DFT results

Formula  Symmetry  Case  Functional  Cell volume per atom [Å^3/atom]  expt.
Hg2STe  P-4m2  +1% biaxial strain in the (001) plane  SOGGA11-X  31.5  -
Au5Ge  P-1  -  DFT-PBEsol  17.2  -
Ag4Ni  I4/m  -  EAM (force field)  16.1  -
Al5As2P3  R3m  (0001) in-plane biaxial strain of -0.75%  DFT-HSE06  21.2  -
AuInSc2O6  P-1  -  DFT-r2SCAN  11.8  -
Mg3Zn2O5  C2/m  +1.5% biaxial strain in the (010) plane  DFT-r2SCAN  9.7  -
CsRbLi4BiSb  Pmm2  -  AM05  31.5  -
Hg4BeSe5  I-4  (001) in-plane biaxial strain of +2%  vdW-DF2  30.5  -
NaK2N9  C2/m  -  DFT-PBEsol  18.1  -
BaMnSnSb  Cmcm  -  DFT-r2SCAN  30.2  -
Ru2NbTa  Imma  -  PET-OMAD-S (machine-learned potential)  15.5  -
ZnMgO2  P63mc  -  DFT-r2SCAN  11.8  -
CoNiTa4  I422  -  EAM (force field)  15.6  -
Cu2CdSiS4  Pmn21  at 5 GPa  DFT-r2SCAN  18.1  Cu2CdSiS4 (Pmn21) at ambient pressure: volume 19.24 Å³/atom (diffraction)
AgInTe2  I-42d  -2.4% biaxial strain in the (100) plane  r2SCAN+SOC  33.5  unstrained AgInTe2 (I-42d): volume 33.02 Å³/atom (diffraction)
RhMnCaAs2  F222  -  SG4  17.0  -
Zn5AlV2  C222  -  DFT-HSE06  15.1  -
RhW4  I4/mmm  -  rev-vdW-DF2  15.6  -
MgHg2BeTe4  P-4m2  -  DFT-PBEsol  30.7  -
CdMgBa4  P4/mmm  -  DFT-r2SCAN  49.0  -
Au2YMg  P4/mmm  -  DFT-PBEsol  19.9  -
Zn4CdSTe4  I-4  -  DFT-r2SCAN  27.6  -
InGeO3  P-31m  -  DFT-HSE06  14.6  -
TeSe2  C2  4 GPa  rev-vdW-DF2  24.8  -